Computed values

Formula & Space group & Case & expt. & Functional & Remark & Theoretical energy band gap [eV] \\
\hline
perovskite strontium tantalum oxynitride & No. 140 & - & optical gap = 2.1 eV (powder, diffuse reflectance onset) & hybrid DFT (HSE06) & - & 2.0 \\
RbUO3Cl & P21/m & - & - & r²SCAN+rVV10 & - & 2.1 \\
copper zinc silicon selenide & No. 121 & - & Cu2ZnSiSe4 (orthorhombic, wurtzite-derived, Pmn21): band gap = 2.2 eV & hybrid DFT (HSE06) & - & 1.6 \\
gallium phosphate & No. 5 & - & GaPO4 (P3121): band gap = 7.1 eV & hybrid DFT (HSE06) & - & 6.6 \\
Lu$_{6}$Co$_{7}$Ni$_{5}$ & No. 166 & - & - & DFT (r2SCAN) & - & 0.0 \\
La3S4 & I-43d & no spin & - & DFT (PBE) & - & 0.0 \\
MnHAsO$_{3}$ & No. 2 & - & - & r²SCAN+U & - & 3.7 \\
Li$_{4}$Mn$_{5}$O$_{12}$ & No. 5 & - & - & r²SCAN+U & - & 1.0 \\
LiSbS$_{2}$ & No. 15 & - & - & hybrid DFT (HSE06) & - & 0.2 \\
Sr24P13N35 & Cm & - & - & hybrid DFT (HSE06) & - & 3.1 \\
tin selenide & No. 160 & - & SnSe (phase not stated): band gap = 0.9 eV (indirect, bulk) & hybrid DFT (HSE06) & - & 0.2 \\
Ba$_{2}$SbH & No. 129 & - & - & DD-RSH-CAM with spin-orbit coupling & - & 1.1 \\
AlVO$_{3}$ & No. 148 & - & - & hybrid DFT (HSE06) & - & 2.4 \\
BaSrTi2O6 & P4mm & - & Ba0.5Sr0.5TiO3 (alloy, Pm-3m): optical gap = 3.96 eV (film) & DFT (r2SCAN) & - & 2.2 \\
Cs$_{2}$CaYBr$_{6}$ & No. 160 & - & - & r²SCAN+rVV10 & - & 0.6 \\
TlNdTe2 & R-3m & - & - & r²SCAN+rVV10 & 4f levels left out & 0.7 \\